First-principles data

| crystal | symmetry | system | functional | remark | result | measured |
|---|---|---|---|---|---|---|
| MgCdCu | P4/nmm | - | PBEsol | - | calculated band gap 0.0 eV | - |
| beta-cristobalite SiO2 | I-42d | - | N12 | - | lowest optical phonon at the zone centre (negative if imaginary) 73.04 cm⁻¹ | - |
| tetragonal PbTiO3 | - | +4.5% biaxial strain in the (110) plane | GLLB-SC | - | calculated band gap 3.2 eV | - |
| RhCu | P4/nmm | - | MS0 | - | energy of formation 0.0 eV/atom | - |
| ScSnSbTe4 | R3m | - | optB88-vdW | - | energy of formation -0.6 eV/atom | - |
| Hf2SnSb3 | P-4m2 | - | PBEsol | - | volume 23 Å³/atom | - |
| KTlO | R-3m | - | MACE-MPA-0+D3(BJ) (machine-learned potential) | - | lowest optical phonon at the zone centre (negative if imaginary) 25.50 cm⁻¹ | - |
| Fe2Rh | Fd-3m | - | LDA | - | density of states within about 0.2 eV of the Fermi level 1.527 states/eV per atom; spin polarisation near the Fermi level 51.92 %; largest spin moment on one atom 1.771 μB | - |
| V5Cr | P4/mmm | - | PBEsol | - | density of states within about 0.2 eV of the Fermi level 1.472 states/eV per atom | - |
| NaCaYF6 | P3 | - | WC | - | volume 12 Å³/atom | - |
| Ni4Zn3Al | I4/mmm | at 5 GPa | SevenNet-0 (machine-learned potential) | without LO-TO splitting | top optical phonon 313 cm-1 | - |
| Sc3IrRuTl | I4/mmm | - | r2SCAN | - | density of states within about 0.4 eV of the Fermi level 0.329 states/eV per atom; highest zone-centre vibration of the computed cell 329.3 cm⁻¹; energy of mixing from Sc3Ru2Tl and Sc3Ir2Tl in the P4/mmm structure -25.11 meV/atom | - |
| MgCN2 | R-3m | - | G0W0+BSE | - | binding energy of the lowest direct exciton 1.081 eV; refractive index at 589 nm with excitons 1.843 | - |
| ScLiSSe | R3m | - | r2SCAN | - | energy of formation -1.9 eV/atom | - |
| Mg2CdHgZnS5 | Cm | - | PET-OMat-S (machine-learned potential) | - | shear modulus (Hill average) 20.13 GPa; Young's modulus (Hill average) 53.88 GPa; highest zone-centre vibration of the computed cell 342.0 cm⁻¹; Poisson's ratio (Hill average) 0.338; longitudinal speed of sound in a polycrystal 4.478 km/s; transverse speed of sound in a polycrystal 2.215 km/s | - |
| wurtzite ZnSe | P63mc | - | PBEsol | - | lowest optical phonon at the zone centre (negative if imaginary) 55.36 cm⁻¹; mean lattice thermal conductivity at 300 K 16.70 W/(m K); lattice thermal conductivity across the c axis at 300 K 16.31 W/(m K); lattice thermal conductivity along the c axis at 300 K 17.48 W/(m K); mean lattice thermal conductivity at 300 K with a single isotope of each element 17.47 W/(m K) | ZnSe (F-43m): thermal conductivity 18 W/(m K) (300 K, CVD material), thermal conductivity 0.19 W/(cm K) (298 K); ZnSe (cubic, F-43m): thermal conductivity 18 W/(m K) (single crystal) |
| BaMgZn | P4/nmm | - | r2SCAN | - | phonon-limited resistivity at 300 K 29 μΩ cm | - |
| CaO | P63/mmc | - | rigid-ion Morse (force field) | without LO-TO splitting | top optical phonon 509 cm-1 | CaO (Fm-3m): highest zone-centre phonon 295 cm⁻¹ (infrared dielectric response) |
| titanite-type CaGe2O5 | C2/c | -3% uniaxial strain along [010] | AM05 | - | calculated band gap 3.0 eV | - |
| KRbIn2As2O | Cm | +2.25% shear strain between [010] and [100] | r2SCAN | - | calculated band gap 1.2 eV | - |
| RuB | P-6m2 | - | optB88-vdW | without LO-TO splitting | top optical phonon 515 cm-1 | - |
| K2AcLaS4 | P2/m | - | PBEsol | - | static permittivity 12 | - |
| CaHg | Cmcm | on the lattice of CaZn | r2SCAN | - | lowest optical phonon at the zone centre (negative if imaginary) 50.76 cm⁻¹ | - |
| SrCdO2 | P4/mmm | on the lattice of SrCuO2 | HSE12s | - | calculated band gap 0.0 eV | - |